hybrid DFT (HSE06) predicts that Sn2As2STe4 in P-3m1 has a calculated VBM–CBM gap of 0.49 eV.
hybrid DFT (HSE06) predicts that CuNb2Si2 in Immm has a calculated VBM–CBM gap of 0.00 eV.
Experiment gives unstrained Mn3Ge (phase not stated) a band gap of 0 eV (a metal, no gap). hybrid DFT (HSE06) gives L12 Mn3Ge (uniaxial strain ∥ [001]: +1.2%) a calculated VBM–CBM gap of 0.00 eV.
hybrid DFT (HSE06) gives YCu3Ge in P4mm (on the lattice of YPt3Ge) a calculated VBM–CBM gap of 0.00 eV.
SCAN+rVV10 predicts that SrAg4Sb2 in R-3m (+1% uniaxial strain along [11-20]) has a calculated VBM–CBM gap of 0.00 eV.
r²SCAN+SOC predicts that Bi2In3 in P-3m1 (lattice parameters set to In3Sb2 values) has a calculated VBM–CBM gap of 0.00 eV.
hybrid DFT (HSE06) predicts that KNa5H4F2 in Cmmm has a calculated VBM–CBM gap of 5.11 eV.
DFT (PBEsol) predicts that AlIn2BSb4 in P-42m has a calculated VBM–CBM gap of 0.00 eV.
hybrid DFT (HSE06) gives BiBaAsO6 in P312 a calculated VBM–CBM gap of 3.20 eV.
WC gives Ga3AlSb4 in P-43m a calculated VBM–CBM gap of 0.30 eV.
HSE06@PBE predicts that Zn2MgS3 in P3m1 has a calculated VBM–CBM gap of 3.53 eV.
hybrid DFT (HSE06) predicts that Al4NP2As in Pm (lattice parameters set to Ga4NP2As values) has a calculated VBM–CBM gap of 0.48 eV.
As measured, unstrained LiO (P63/mmc) has an optical gap of 3.0 eV (powder, 295 K, UV/Vis diffuse reflectance). DFT (PBEsol) gives Föppl-structure LiO (under biaxial strain of +1% in the (11-20) plane) a calculated VBM–CBM gap of 2.14 eV.
hybrid DFT (HSE06) gives CuAu in P-3m1 a calculated VBM–CBM gap of 0.00 eV.
HSE06+D3 predicts that TiAsPO6F2 in P3m1 has a calculated VBM–CBM gap of 4.16 eV.
Experiment gives unstrained PdP2 (C2/c) a band gap of 0.65 eV. B3PW91 predicts that PdP2 in C2/c (uniaxial strain ∥ [001]: -0.8%) has a calculated VBM–CBM gap of 1.40 eV.